Simulation summary

hexagonal BN, at 3 gigapascals by r2SCAN+rVV10 → lattice constant a 2.495 Å, lattice constant c 6.189 Å, density 2.471 g/cm³, mean distance to the nearest neighbour 1.440 Å, shortest distance from B to its first shell of neighbours 1.440 Å, longest distance from B to its first shell of neighbours 1.440 Å; vs experimental value: BN (hexagonal (h-BN), P63/mmc) at ambient pressure: a = 2.504, c = 6.661 Å; BN (hexagonal, P63/mmc) at ambient pressure: density = 2.27 g/cm³ (theoretical density)
trigonal NbMoS₂Se₂ (space group P3m1) by r2SCAN+rVV10 (remark: doubtful: it includes the strain energy of another functional's geometry) → energy of formation -0.99 eV/atom
orthorhombic Ba₃LaTaAl₃O₁₂ (space group Amm2) by MACE-MPA-0 (machine-learned potential) → lowest optical phonon at the zone centre (negative if imaginary) 73.63 cm⁻¹
Sr2HfSnO6 (space group I4/m) by HSE06@PBE → calculated smallest direct gap 5.600 eV
rhombohedral MoSTe (space group R3m), [11̄00] axis strained uniaxially by +2% by GW (G0W0@PBE) → calculated band gap 0.74 eV
MoSSe, atomically thin sheet by SevenNet-0 (machine-learned potential) → mean in-plane Young's modulus of the sheet 71.15 N/m
orthorhombic CoFe (space group Amm2), [001] axis strained uniaxially by -1.5% by DFT (PBEsol) → density of states within about 0.2 eV of the Fermi level 0.901 states/eV per atom, spin polarisation near the Fermi level -62.39 %, largest spin moment on one atom 2.708 μB; vs experimental value: unstrained CoFe (ordered CsCl type, Pm-3m): ordered moment = 3.05 μB (for Fe, approximate)
VNiSi (space group P-62m), on the lattice of VRuSi by DFT (PBE) → density of states within about 0.2 eV of the Fermi level 1.070 states/eV per atom, spin polarisation near the Fermi level 26.43 %, largest spin moment on one atom 0.720 μB
InLiH2F2 (space group R3m), at 8 GPa by RPBE → calculated smallest direct gap 3.085 eV
cubic Rb₂KGdCl₆ (space group Fm3̄m) by PBE+U → largest spin moment on one atom 6.850 μB
4H-SiC, [112̄0] axis strained uniaxially by -1% by DFT (PBEsol) → volume 10.3 Å³/atom; vs experimental value: unstrained SiC (R3m): volume = 10.36 Å³/atom (diffraction)
columbite TiO₂, [001] axis strained uniaxially by -1% by DFT (PBEsol) → volume 10.1 Å³/atom; vs experimental value: unstrained TiO2 (P42/mnm): volume = 10.41 Å³/atom (diffraction)